formula & space group & case & functional & remark & maximum zone-center phonon frequency (no LO-TO splitting) [cm⁻¹] & measured \\
\hline
C$_2$ClNO & P$\bar{1}$, #2 & at 6 GPa & HSE06+D3(BJ) & without LO-TO splitting & 2386 & - \\
spinel CdIn$_2$O$_4$ & Fd$\bar{3}$m, #227 & - & vdW-DF-cx & without LO-TO splitting & 584 & - \\
rock-salt SnSe & - & - & PET-OMAD-S (machine-learned potential) & without LO-TO splitting & 21 & - \\
Cd$_3$Zn$_2$Se$_2$Te$_3$ & Imm2, #44 & (010) biaxial strain, ε = -2% & Stillinger-Weber (force field) & without LO-TO splitting & 311 & - \\
8H-SiC & P6$_3$mc, #186 & at 4 GPa & r2SCAN+D4 & without LO-TO splitting & 988 & SiC (3C (zinc blende), F-43m) at ambient pressure: highest zone-centre phonon 797.5 cm⁻¹ (292 K, FTIR reflectance) \\
vacancy-ordered double perovskite Cs$_2$HfBr$_6$ & - & lattice parameters set to Cs$_2$HfCl$_6$ values & PET-OMat-S (machine-learned potential) & without LO-TO splitting & 201 & - \\
intermetallic ZrPtGa & P6$_3$/mmc, #194 & +1.5% [11$\bar{2}$0] uniaxial strain & r²SCAN & without LO-TO splitting & 256 & - \\
tantalum silicide (Ta$_2$Si) & I4/mcm, #140 & ε$_{biax}$ = +2.4% in the (110) plane, all other strains zero & HSE06 & without LO-TO splitting & 407 & - \\
magnesium yttrium platinum silicide (Mg$_3$Y$_3$PtSi$_2$) & P$\bar{6}$2m, #189 & - & PBEsol & without LO-TO splitting & 320 & - \\
Ge$_5$C & P2$_1$, #4 & +3% [010] uniaxial strain & PBEsol & without LO-TO splitting & 524 & - \\
niobium carbide (Nb$_2$C) & P$\bar{3}$m1, #164 & - & HSE06 & without LO-TO splitting & 643 & - \\
Cs$_2$TaSCl$_5$ & I4mm, #107 & - & PET-MAD-S 1.6+D3(BJ) (machine-learned potential) & without LO-TO splitting & 473 & - \\